crystal & space group & lab value & method & remark & result \\
\hline
NbMnI4Cl2 & C2, No. 5 & - & r2SCAN+U+rVV10 & - & density 4.50 g/cm³; energy above competing phases 54 meV/atom \\
β-magnesium arsenide & - & Mg3As2 (cubic, Ia-3): band gap 2.6 eV & HSE06's gap, shifted by Allen-Heine-Cardona theory (PBEsol) and a learned potential's expansion (of a structure that only it relaxed) & - & theoretical band gap at 300 K 1.49 eV \\
AlY2Ge2 & Immm, No. 71 & - & phonons alone in r2SCAN, at 300 K & - & mean free path of electrons at 300 K in r2SCAN 6.2 nm \\
SbAsClF7 & P-1, No. 2 & - & r2SCAN, on the structure from r2SCAN+D4, of the electrons alone & - & refractive index in r2SCAN 1.508; birefringence in r2SCAN 0.110 \\
LaGaSn & P3m1 & - & DFT-r2SCAN & - & density 6.68 g/cm³; energy above competing phases -24 meV/atom; cohesive energy 4.16 eV/atom; states at Fermi level 0.04 per eV per atom \\
B2 CuSc & Pm-3m, No. 221 & - & DFT-r2SCAN & - & density 5.32 g/cm³; energy above competing phases -36 meV/atom; cohesive energy 4.23 eV/atom; states at Fermi level 0.62 per eV per atom \\
antiperovskite SnCa3O & Pm-3m, No. 221 & - & DFT-HSE06 & - & theoretical band gap 0.37 eV \\
Ir2NaAs2 & I4/mmm, No. 139 & - & DFT-r2SCAN & - & density 9.34 g/cm³; cohesive energy 4.64 eV/atom; states at Fermi level 0.26 per eV per atom \\
lithium manganese orthosilicate & Pmn2_1, No. 31 & - & derived from a Pourbaix diagram (r2SCAN+U, with tabulated energies of ions and oxides) & - & largest driving force per Mn atom to decompose in water at pH 0 from 1.23 to 1.8 V 4.75 eV \\
PtSrF6 & R-3, No. 148 & - & DFT-r2SCAN & - & density 5.24 g/cm³; energy above competing phases 27 meV/atom; cohesive energy 4.19 eV/atom \\
Sr4Al2Ti2O11 & I4/mmm & - & DFT-r2SCAN & - & magnetic moment 0.00 μB per atom \\
Ti5Te4 & I4/m & - & DFT-r2SCAN & - & shear modulus 33 GPa; Young's modulus 86 GPa \\
CaH(NH2) & P212121 & - & DFT-r2SCAN & - & formation energy -0.63 eV per atom \\
ZrIBr & R3m, No. 160 & - & r2SCAN+D4 & - & volume 28.4 Å³ per atom \\
NiNa2Br4 & Cmmm, No. 65 & - & r2SCAN+rVV10 & - & largest atomic moment 1.57 μB; magnetisation 0.00 T; lead of parallel spins over the best other order -2 meV per magnetic atom \\
MnNa2N2 & Ibam, No. 72 & - & DFT-r2SCAN & - & volume 13.0 Å³ per atom \\
Nd2SrSe4 & I-42d, No. 122 & - & DFT-HSE06 & 4f levels left out & theoretical least direct gap 2.51 eV \\
AuLi2F5 & P4/ncc, No. 130 & - & DFT-r2SCAN & - & formation energy -2.15 eV per atom \\
BeCN2 & R3m, No. 160 & - & DFT-r2SCAN & - & magnetic moment 0.00 μB per atom \\
barium hexafluorohafnate & R-3, No. 148 & - & DFT-r2SCAN & - & volume 14.8 Å³ per atom \\
CaGa4As4 & P-3m1 & - & DFT-PBE & - & formation energy -0.49 eV per atom \\
CrRb2F4 & Cmce, No. 64 & - & r2SCAN+U & - & density 3.93 g/cm³; energy above competing phases 53 meV/atom \\
zirconium titanate & Pnc2, No. 30 & - & DFT-r2SCAN & - & magnetic moment 0.00 μB per atom \\
ScCuBaSe3 & Cmcm, No. 63 & - & HSEsol & - & volume 23.3 Å³ per atom \\